Simulation summary

Compound; Space group; Theory; Remark; Total magnetic moment per atom [μ_B/atom]; experiment
Magnéli phase tetravanadium heptoxide; -; MS2; -; 0.55; -
VCo3; P63/mmc; optB88-vdW; -; 0.00; -
tetragonal intermetallic TiAu2; No. 139; BLYP; in its own antiferromagnetic order; 0.00; -
cubic intermetallic GdPt2; No. 227; HSE06+D3; in its own antiferromagnetic order; 0.00; net moment = 2.33 μB/atom (roughly, by magnetic measurements)
hexagonal intermetallic NbCo3; No. 186; revPBE+D3; -; 0.48; NbCo3 (C15, Fd-3m): saturation moment per atom = 0.128 μB
manganese aluminate spinel; No. 227; SCAN; in its own antiferromagnetic order; 0.00; -
cubic cesium potassium manganese fluoride Cs2KMnF6; No. 225; HSE06; -; 0.40; -
cubic perovskite potassium manganese fluoride; -; BEEF-vdW; in its own antiferromagnetic order; 0.00; -
delta-titanium nitride; -; r2SCAN-L; -; 0.00; -
pseudo-hollandite TlCr5Se8; -; PBE+U; -; 1.07; -
Ti2AlC MAX phase; P63/mmc; B3LYP; -; 0.06; -
tetragonal FeTe; P4/nmm; rVV10; in its own antiferromagnetic order; 0.00; -
EuCd2P2; P-3m1; HSE06; -; 1.40; saturation moment per atom = 1.38 μB (trigonal CaAl2Si2-type, 1.8 K, magnetometry)
orthorhombic gadolinium monosilicide; No. 62; r2SCAN+D3; in its own antiferromagnetic order; 0.00; saturation moment per atom = 3.65 μB (single crystal, in a saturating field, 4.2 K, pulsed-field magnetization up to 40 T)
pyrite-type ruthenium dioxide; -; r2SCAN+rVV10; in its own antiferromagnetic order; 0.00; -
body-centered cubic niobium; -; PBE; -; 0.00; -